Within DFT-LDA, La3Sn2Ga (P-3m1) is found to have an E_form of -0.62 eV/atom.
Within rVV10+SOC, PbCdSe2 (P-4m2) is found to have a me* of 0.88 m₀.
C1 N1 Ti1 W1 (I41md) was studied in PET-OMat-S (machine-learned potential), where its E_form equals -0.68 eV/atom.
At1 Ba2 Cs1 O6 (R-3) (on the lattice of RbBa2O6At) was studied in DFT (r2SCAN), where its lowest Γ-point phonon frequency excluding acoustic modes (imaginary reported as negative) equals 67.04 cm⁻¹, its mean high-frequency relative permittivity equals 3.709, its n∞ (orientational average) equals 1.926 and its extraordinary minus ordinary refractive index equals -0.023.
Ag2GaO4 (I41/a) was studied in DFT-LDA, where its density of states within about 0.4 eV of the Fermi energy equals 0.504 states/eV per atom.
Within PET-OMAD-S (machine-learned potential), ramsdellite titanium dioxide (at 5 GPa) (remark: without LO-TO splitting) is found to have an ω_max(Γ) of 884 cm⁻¹. As measured, TiO2 (rutile, P42/mnm) at ambient pressure has a highest zone-centre phonon of 826 cm⁻¹ (Raman).
β′-molybdenum(VI) oxide (-1% biaxial strain in the (001) plane) was studied in DFT (PBEsol), where its length of lattice vector a equals 7.185 angstrom, its b-axis length equals 7.571 angstrom, its unit-cell edge length c equals 10.63 angstrom, its mass density equals 4.464 g/cm³, its mean NN distance equals 1.770 angstrom and its minimum first-shell coordination distance d_min of Mo equals 1.727 angstrom. As measured, MoO3 (P21/c) has a = 7.425 Å (neutron powder diffraction, on the paper's own axes). As measured, unstrained MoO3 (molybdite, orthorhombic, Pnma) has a density of 4.692 g/cm³ (294 K).
ordered FrRb3Te1.5Se0.5 (Fmm2) was studied in hybrid DFT (HSE06), where its me* equals 0.31 m₀.
barium stannate (Cmcm) was studied in rigid-ion Morse (force field), where its volume equals 14.7 Å^3/atom. Experiment gives BaSnO3 (Pm-3m) a volume of 13.87 Å³/atom (diffraction).
wurtzite SiGe (P63mc) (+3.6% shear strain between [11-20] and [0001]) was studied in hybrid DFT (HSE06) (remark: without LO-TO splitting), where its ω_max(Γ) equals 420 cm⁻¹. In experiments on Si0.5Ge0.5 (diamond-type random alloy, Fd-3m), the highest zone-centre phonon is 490 cm⁻¹ (film, 300 K, Raman scattering).
Pd1 Ru5 Si4 (P4/mmm) was studied in DFT (r2SCAN), where its mass density equals 9.399 g/cm³, its mean NN distance equals 2.497 angstrom, its length of lattice vector a equals 2.888 angstrom, its unit-cell edge length c equals 15.34 angstrom and its mean distance d_avg of the 8 nearest atoms from the Pd site equals 2.796 angstrom.
Hg1 Pb5 S6 (P-3m1) was studied in MGGAC, where its harmonic average of the effective mass of holes over crystal directions equals 0.274 m₀.